[DFT (PBE)] Bi2O3 [P-3m1]: volume per atom = 16 Å3/atom [observed: Bi2O3 (P-421c): volume = 16.88 Å³/atom (diffraction)]
[r2SCAN+rVV10] NaBaRh [Cmcm] (remark: the magnetic order is undecided): highest magnetic moment on any atom = 0.25 μ_B, magnetization = 0.00 T, magnitude of the spin polarisation P at the Fermi energy = 0.0 %, energy gain of the FM state over the most stable alternative spin configuration = -1 meV per magnetic atom
[DFT (r2SCAN)] Nowotny–Juza LiMgAs: calculated band gap = 1.9 eV
[r2SCAN+rVV10] AgBiTe2 [R3m]: ΔHf = -0.2 eV per atom
[DFT (r2SCAN)] CsCr3O8 [P-3m1]: total magnetic moment per atom = 0.0 μ_B/atom
[DFT (r2SCAN)] BaMgMnBi2 [P4/nmm]: calculated Eg^dir = 0.53 eV
[DFT (PBEsol)] Ir6PtB3 [P-6m2]: ΔHf = -0.2 eV per atom
[DFT (r2SCAN)] LaTa2O5N [P4/mmm]: calculated band gap = 1.4 eV
[DD-r2SCANH] Li2BeO2 [I-42d]: calculated band gap = 10.5 eV
[DFT (PBE)] YMg2NiAl2 [Cmcm]: D_calc = 3.57 g/cm3, formation energy with respect to competing phases = -5 meV per atom, cohesive energy (E_coh) = 3.58 eV per atom, electronic density of states at the Fermi level N(EF) = 0.36 per eV per atom
[DFT (PBE)] WFeB [P-62m], treated as non-magnetic: volume per atom = 10 Å3/atom
[DFT (PBEsol)] half-Heusler MgNiSb [F-43m]: volume per atom = 18 Å3/atom
[r2SCAN+rVV10] Cs4PdBr2 [I-42d]: volume per atom = 42 Å3/atom
[r2SCAN+U] FeScIrO6 [P42nm]: volume per atom = 11 Å3/atom
[DFT (PBE)] Ba2GaGeN [P21/m]: D_calc = 5.22 g/cm3, formation energy with respect to competing phases = -36 meV per atom, cohesive energy (E_coh) = 3.69 eV per atom, electronic density of states at the Fermi level N(EF) = 0.04 per eV per atom
[DFT (r2SCAN)] RuRhPt [I4mm]: volume per atom = 14 Å3/atom